Q: What does r²SCAN give for NbIr3 (space group Pm-3m) (+2% uniaxial strain along [111])?
A: The density of states within about 0.2 eV of the Fermi energy is 0.355 states/eV per atom, the mean carrier speed at the Fermi energy is 6.450 10⁵ m/s, the energy relative to the unstrained structure is 11.15 meV atom⁻¹ and the uniaxial normal stress (compression negative) is 11.85 GPa.

Task: estimate the HSE06+D3(BJ) result for laitakarite (Bi4Se2S) (at a pressure of 4.5 GPa).
Answer: density of states within about 0.2 eV of the Fermi energy 0.060 states/eV per atom

Q: What does r²SCAN give for ZnAuMg2Ba (space group I4mm)?
A: The density of states within about 0.2 eV of the Fermi energy is 0.665 states/eV per atom, the orientationally averaged unscreened plasma frequency is 4.997 eV, the ab-plane unscreened plasma frequency is 5.096 eV, the c-axis unscreened plasma energy is 4.794 eV, the ρ_0λ averaged over transport directions is 13.10 10⁻¹⁶ Ω m² and the bulk resistivity × MFP, basal plane is 12.09 10⁻¹⁶ Ω m².

Task: estimate the HSE result for HfC2 (space group P6/mmm) (with the lattice vectors of HfB2).
Answer: density of states within about 0.2 eV of the Fermi energy 0.268 states/eV per atom and mean carrier speed at the Fermi energy 9.658 10⁵ m/s

Task: estimate the GGA-PBEsol result for Ba2SbZnN (space group P4/mmm) (remark: doubtful).
Answer: density of states within about 0.2 eV of the Fermi energy 0.598 states/eV per atom

Task: estimate the SCAN result for Ti2ZrNbN4 (space group Pmm2) (with the lattice vectors of HfZrTi2N4).
Answer: density of states within about 0.2 eV of the Fermi energy 0.435 states/eV per atom

Task: estimate the GGA-PBEsol result for AlCa3O (space group Pm-3m) (+1% strain applied along the [110] axis).
Answer: density of states within about 0.2 eV of the Fermi energy 0.709 states/eV per atom

Q: What does AM05 give for AgMo3 (space group P2/m)?
A: The density of states within about 0.2 eV of the Fermi energy is 0.815 states/eV per atom and the mean carrier speed at the Fermi energy is 3.753 10⁵ m/s.

Measurements on PdCoO2 (R-3m) find a plasma energy of 4.13 eV (in the basal plane, at 295 K, from the optical conductivity, on a single crystal) and a plasma energy of 4.09 eV (single crystal, in the basal plane, Drude fit to the optical conductivity).
Task: estimate the GGA-PBEsol result for delafossite PdCoO2 (space group R-3m).
Answer: density of states within about 0.2 eV of the Fermi energy 0.163 states/eV per atom, mean carrier speed at the Fermi energy 5.265 10⁵ m/s, orientationally averaged unscreened plasma frequency 3.571 eV, ab-plane unscreened plasma frequency 4.368 eV, ρ_0λ averaged over transport directions 22.57 10⁻¹⁶ Ω m² and bulk resistivity × MFP, basal plane 15.10 10⁻¹⁶ Ω m²

Task: estimate the rMGGAC result for Pt5Rh (space group Cmmm).
Answer: density of states within about 0.2 eV of the Fermi energy 1.761 states/eV per atom

Task: estimate the r2SCAN+SOC result for Cd3AuBa (space group I4mm).
Answer: density of states within about 0.2 eV of the Fermi energy 0.581 states/eV per atom

Task: estimate the GGA-PBEsol result for Zn2Si (space group Fm-3m) (+1% biaxial strain in the (001) plane).
Answer: density of states within about 0.2 eV of the Fermi energy 0.218 states/eV per atom, mean carrier speed at the Fermi energy 10.04 10⁵ m/s, energy relative to the unstrained structure 1.123 meV atom⁻¹ and mean in-plane stress (negative in compression) 1.050 GPa

Task: estimate the HSE12s result for PbCuTi2 (space group P4/mmm).
Answer: density of states within about 0.2 eV of the Fermi energy 0.609 states/eV per atom, mean carrier speed at the Fermi energy 3.784 10⁵ m/s, G_H 55.85 GPa, Young's modulus E in the Hill approximation 143.7 GPa, elastic constant C11 154.1 GPa and elastic constant C12 76.78 GPa

Task: estimate the r²SCAN result for CuAg2SiSSe3 (space group Cm).
Answer: density of states within about 0.2 eV of the Fermi energy 0.661 states/eV per atom

Task: estimate the HSE result for RuB (space group Immm).
Answer: density of states within about 0.2 eV of the Fermi energy 0.220 states/eV per atom and mean carrier speed at the Fermi energy 8.586 10⁵ m/s

Q: What does r2SCAN+D3(BJ) give for WNbTa4 (space group C2/m)?
A: The density of states within about 0.2 eV of the Fermi energy is 1.081 states/eV per atom.

As measured, TiCoO3 (R-3) has an ordered moment of 3.08 μB (for Co, at 1.5 K, by neutron diffraction, on a powder).
Task: estimate the DFT-LDA result for ilmenite TiCoO3.
Answer: density of states within about 0.2 eV of the Fermi energy 0.751 states/eV per atom, spin polarization near the Fermi level -100 % and largest local spin magnetic moment μ_spin 2.493 μ_B

Q: What does SOGGA11 give for PtMgLaGe2 (space group I-4m2) (with the lattice vectors of SrMgPtGe2)?
A: The density of states within about 0.2 eV of the Fermi energy is 0.295 states/eV per atom.

Task: estimate the BEEF-vdW result for NiIr4 (space group R-3m) (-3% isotropic strain within the (0001) plane).
Answer: density of states within about 0.2 eV of the Fermi energy 1.243 states/eV per atom, energy relative to the unstrained structure 59.01 meV atom⁻¹ and mean in-plane stress (negative in compression) -24.01 GPa

Q: What does r2SCAN+D3(BJ)-ATM give for CuAgCd (space group I4mm)?
A: The density of states within about 0.2 eV of the Fermi energy is 0.258 states/eV per atom, the orientationally averaged unscreened plasma frequency is 8.991 eV, the ab-plane unscreened plasma frequency is 9.251 eV, the c-axis unscreened plasma energy is 8.448 eV, the ρ_0λ averaged over transport directions is 8.395 10⁻¹⁶ Ω m² and the bulk resistivity × MFP, basal plane is 7.980 10⁻¹⁶ Ω m².

As measured, RuScBa2O6 (Fm-3m) has an ordered moment of 2.04 μB (for Ru, 3 K, neutron powder diffraction).
Task: estimate the GGA-PBEsol result for RuScBa2O6 (space group Fm-3m) (remark: not the ground state).
Answer: density of states within about 0.2 eV of the Fermi energy 0.288 states/eV per atom, spin polarization near the Fermi level 43.07 % and largest local spin magnetic moment μ_spin 1.463 μ_B

Task: estimate the r2SCAN+D3(BJ)+SOC result for Ga2Cu2CaBa (space group P-3m1).
Answer: density of states within about 0.2 eV of the Fermi energy 0.771 states/eV per atom

Q: What does TM give for L11 CuPt (space group R-3m) (at a pressure of 3 GPa)?
A: The density of states within about 0.2 eV of the Fermi energy is 0.414 states/eV per atom and the mean carrier speed at the Fermi energy is 7.588 10⁵ m/s.

Task: estimate the DFT-LDA result for EuGe2-type BaSi2 (-1.5% isotropic strain within the (11-20) plane).
Answer: density of states within about 0.2 eV of the Fermi energy 0.346 states/eV per atom and orientationally averaged unscreened plasma frequency 3.921 eV

Task: estimate the rev-vdW-DF2 result for CaF2-type Al2Pt (+1.2% strain applied along the [111] axis).
Answer: density of states within about 0.2 eV of the Fermi energy 0.403 states/eV per atom, mean carrier speed at the Fermi energy 9.738 10⁵ m/s, energy relative to the unstrained structure 1.047 meV atom⁻¹ and uniaxial normal stress (compression negative) 1.561 GPa

Task: estimate the r²SCAN result for Ru5Ge (space group P2/m) (+1% strain applied along the [010] axis).
Answer: density of states within about 0.2 eV of the Fermi energy 1.032 states/eV per atom, energy relative to the unstrained structure 0.976 meV atom⁻¹ and uniaxial normal stress (compression negative) 2.346 GPa

Q: What does GGA-PBEsol give for GaV4GeC2 (space group P-6m2)?
A: The density of states within about 0.2 eV of the Fermi energy is 0.540 states/eV per atom, the G_H is 126.5 GPa, the Young's modulus E in the Hill approximation is 312.4 GPa, the elastic constant C11 is 339.0 GPa, the elastic constant C12 is 99.45 GPa and the elastic constant C13 is 141.7 GPa.

Task: estimate the revTPSS result for L21 InPd2Zr.
Answer: density of states within about 0.2 eV of the Fermi energy 0.672 states/eV per atom and mean carrier speed at the Fermi energy 3.895 10⁵ m/s

Task: estimate the SCAN result for Mo2NbTi (space group Fm-3m).
Answer: density of states within about 0.2 eV of the Fermi energy 1.082 states/eV per atom and mean carrier speed at the Fermi energy 5.147 10⁵ m/s

Task: estimate the DFT-LDA result for ZnLiN (space group R3m).
Answer: density of states within about 0.2 eV of the Fermi energy 0.129 states/eV per atom

Q: What does GGA-PBEsol give for Al3Ru4Ta (space group Pmmm)?
A: The density of states within about 0.2 eV of the Fermi energy is 0.579 states/eV per atom, the G_H is 116.3 GPa, the Young's modulus E in the Hill approximation is 299.4 GPa, the Voigt-Reuss-Hill Poisson ratio ν_VRH is 0.286, the longitudinal acoustic velocity (polycrystalline average) is 6.232 km/s and the transverse elastic wave velocity in the polycrystal is 3.409 km/s.

Task: estimate the r²SCAN result for VTiSi2C4 (space group P3m1) (remark: doubtful: the average over energy may be far from the value at the Fermi level itself, and can even change the other way).
Answer: density of states within about 0.2 eV of the Fermi energy 0.280 states/eV per atom